Simulation summary

crystal, symmetry, case, theory, remark, result, observed
Ti4SiN3, P63/mmc, neutral V_N defect, r²SCAN, -, total magnetic moment difference (cell with one vacancy minus perfect cell) 0.00 μ_B, -
La3BiTe3, R3c, -, HSE06, -, calculated minimum direct band gap 0.84 eV; calculated band gap with SOC 0.56 eV, -
Mg3SiPo, R-3m, -, r2SCAN+rVV10, -, density 3.89 g/cm3; energy relative to the most stable decomposition products 21 meV per atom; cohesive energy per atom 2.93 eV/atom, -
KBa2BiI2, P-3m1, -, r2SCANh, -, calculated minimum direct band gap 1.94 eV; calculated band gap with SOC 1.46 eV; density 4.61 g/cm3; energy relative to the most stable decomposition products 1 meV per atom, -
Ta8Si3B12, P-62m, -, r²SCAN, -, density 10.81 g/cm3; energy relative to the most stable decomposition products 111 meV per atom; cohesive energy per atom 7.20 eV/atom; N(EF) 0.38 per eV per atom, -
RePt7, Fm-3m, -, r²SCAN, -, net spin moment 0.29 μ_B/atom, -
Mg4Co7Ge, P-3m1, -, r²SCAN, -, V/N 13.5 A^3/atom, -
Li2(NH3)2AsH, C2, -, vdW-DF3-opt2, -, density 1.60 g/cm3; energy relative to the most stable decomposition products 35 meV per atom, -
La4Os12Ir3As49, R-3, H_i defect, r²SCAN, -, H–host binding energy for a single guest atom -1.27 eV; volume occupied by a single inserted H atom 4.6 Å^3, -
MnGaGe, P4/nmm, -, r²SCAN, -, net spin moment 0.00 μ_B/atom, "saturation moment per atom 0.5533 μB (4.2 K, saturation magnetization)"
NbS, P-6m2, He_i defect, r²SCAN, -, He–host binding energy for a single guest atom -3.52 eV; volume occupied by a single inserted He atom 6.8 Å^3; difference in total cell magnetic moment (with minus without one interstitial He atom) 0.00 μ_B, -
(1 1 1) Mn7Si2B6 surface, Pmmn, -, r²SCAN, -, γ_surf 2.18 J m⁻², -
(1 1 2) alpha-WB surface, I41/amd, -, PBEsol, -, workfunction 4.89 eV, -
Lu3GeV7WO24, P1, -, HSE06, -, V/N 11.7 A^3/atom, -
CrCoB, Pnma, -, PBEsol, -, V/N 8.8 A^3/atom, -
(1 1 0) inverse spinel MgGa2O4 surface, Imma, -, r²SCAN, -, γ_surf 1.60 J m⁻², -
Li2Pd2Be, I4/mmm, -, r²SCAN, -, rigidity modulus 33 GPa; Young's modulus 82 GPa, -
tau-MnAl, -, -, r²SCAN, -, rigidity modulus 83 GPa; Young's modulus 193 GPa, -
(1 1 2) Y2Au surface, Pnma, -, r²SCAN, -, workfunction 3.43 eV, -
Cs4Li4Cu2Ga2Se5S3, P1, -, r²SCAN, -, calculated minimum direct band gap 2.22 eV, -
(0001) Pd4VMo7N6 surface, R3m, -, r²SCAN, -, adsorption energy E_ads of H at the r2SCAN level -0.37 eV; adsorption energy E_ads of S at the r2SCAN level -1.42 eV; E_ads(H) − E_ads(S) (r2SCAN) 1.05 eV, -
delafossite CuAlO2, R-3m, -, r²SCAN, no self-trapped carrier was found, EST (hole) 0.00 eV, -
Li2CaO2, P-3m1, -, r²SCAN, -, calculated minimum direct band gap 5.75 eV, -
PbF3, P21/m, -, HSE06+D3, -, ΔEf -2.13 eV/atom, -